formula; space group; case; functional; remark; result; measured
PdCu2Al; P4/mmm, tetragonal; -; r²SCAN; without LO-TO splitting; maximum zone-center phonon frequency (no LO-TO splitting) 281 1/cm; -
Cd2Zn3O5; R3m, rhombohedral; -; rVV10; -; calculated energy gap 0.0 eV; Cd0.4Zn0.6O (alloy, wurtzite, P63mc): optical gap = 2.95 eV (direct, electrodeposited polycrystalline film, optical transmission)
CaTiV2O8; I-4m2; -; r2SCAN+D3(BJ); -; calculated minimum direct energy gap 2.038 eV; -
P2Se; P21/m; -1.5% biaxial strain in the (001) plane; rVV10; -; average volume per atom 22 A^3/atom; -
rock-salt BaSe; Fm-3m; -; GGA-PBEsol; -; average volume per atom 35 A^3/atom; volume = 35.94 Å³/atom (diffraction)
RbLiWO4; I-4; -; r²SCAN; -; "wavenumber of the lowest-lying optical phonon at the Brillouin zone centre (negative if imaginary) 74.52 1/cm; ε∞ (isotropic average) 2.452; n∞ (orientational average) 1.566; birefringence Δn (ne − no) 0.006"; -
Mg3MoP4; Pmn21, orthorhombic; +0.5% [100] uniaxial strain; GGA-PBEsol; -; wavenumber of the lowest-lying optical phonon at the Brillouin zone centre (negative if imaginary) 45.91 1/cm; -
InAl3Sb4; Pmm2, orthorhombic; -; HSE; -; calculated minimum direct energy gap 1.611 eV; -
Zn2SSe; I-42d, tetragonal; -; DD-RSH-CAM; -; calculated energy gap 3.3 eV; -
CaCdAl8O14; C2; -; GGA-PBEsol; -; static relative permittivity 18; -
LiTaPtHg; F-43m; -; r²SCAN; -; electron effective mass 1.93 mₑ; -
TaPdGe; P-6m2, hexagonal; -; SCAN+rVV10; -; ΔEf -0.4 eV/atom; -
Rb2CaBrClI2; Immm, orthorhombic; -; SevenNet-0 (machine-learned potential); -; highest phonon frequency at q = 0 for the cell used in the calculation 242.9 1/cm; -
Pb6S2Se3Te; P2/m; -; r²SCAN; doubtful; electron effective mass 0.15 mₑ; -
La2RhNiB2N2; P-4m2, tetragonal; -; SevenNet-0 (machine-learned potential); without LO-TO splitting; maximum zone-center phonon frequency (no LO-TO splitting) 1022 1/cm; -
cubic boron arsenide; -; -; r²SCAN; -; calculated energy gap 1.4 eV; band gap = 1.82 eV (cubic (zinc blende), single crystal, 300 K, UV-visible absorption)